DFT results

## RaCd2As2 (P-3m1)
SCAN results
computed band gap: 0.4 eV

## HfTeH2 (R3m)
GGA-PBEsol results
computed band gap: 0.1 eV

## WAs2 (C2/m), +3% uniaxial strain parallel to [010]
DFT-LDA results
computed band gap: 0.0 eV

## Al2PAs (Pmc21), keeping the Al2PSb lattice
HSE results
computed band gap: 2.3 eV

## HgZnS2 (Pmn21)
HSE results
computed band gap: 1.5 eV

## AuScGe (P63mc)
r²SCAN results
computed band gap: 0.0 eV

## MoZr2Ti (Fm-3m)
r²SCAN results
computed band gap: 0.0 eV

## wurtzite AlAs (P63mc), at 3 GPa
r²SCAN results
computed band gap: 2.1 eV
experimental value: AlAs (cubic, F-43m) at ambient pressure: band gap 2.16 eV (indirect)

## 3C-SiC, +1% (111) biaxial strain, out-of-plane dimension fixed
GLLB-SC results
computed band gap: 2.4 eV
experimental value: unstrained SiC (3C, F-43m): band gap 2.4 eV (300 K)

## InAgMgTe3 (Cm)
SCAN results
computed band gap: 0.6 eV

## AlCs2AgF6 (Fm-3m)
r²SCAN results
computed band gap: 4.1 eV

## SnO2 (Pmn21)
DD-RSH-CAM+SOC results
computed band gap: 3.4 eV
experimental value: SnO2 (rutile, P42/mnm): band gap 3.7 eV (0 K)

## double perovskite NbAlSr2O6, -0.8% uniaxial strain parallel to [110]
mTASK results
computed band gap: 4.1 eV

## AlZrHf2 (P4/mmm)
HSE results
computed band gap: 0.0 eV

## monoclinic HfO2 (P21/c)
PBE0-1/3 results
computed band gap: 7.2 eV
experimental value: band gap 5.7 eV (monoclinic)

## Mg2Eu2SiGe (Pmc21)
HSE results
computed band gap: 0.0 eV

## SrKCO3F (P-6m2)
GW (G0W0 from PBE) results
computed band gap: 6.8 eV
experimental value: optical gap 6.36 eV (single crystal, UV transmission cut-off wavelength)

## SnHfMg4O8 (F-43m)
HSE results
computed band gap: 4.4 eV

## Y2PtCu (Fm-3m), on the lattice of Y2PtAg
r²SCAN results
computed band gap: 0.0 eV

## Al2CO (P-4m2), biaxially strained by -1% in the (001) plane
mBJ results
computed band gap: 1.9 eV

## Au2BrI (P42cm)
r2SCAN+D3(BJ) results
computed band gap: 1.6 eV

## Cs3TeF (Pm-3m)
DFT-LDA results
computed band gap: 2.0 eV

## NiPdHf (I4mm)
PBEsol+DMFT results
computed band gap: 0.0 eV

## Mg2Zn2S3Se (Pm), +1.6% uniaxial strain along [010]
r2SCAN0 results
computed band gap: 4.4 eV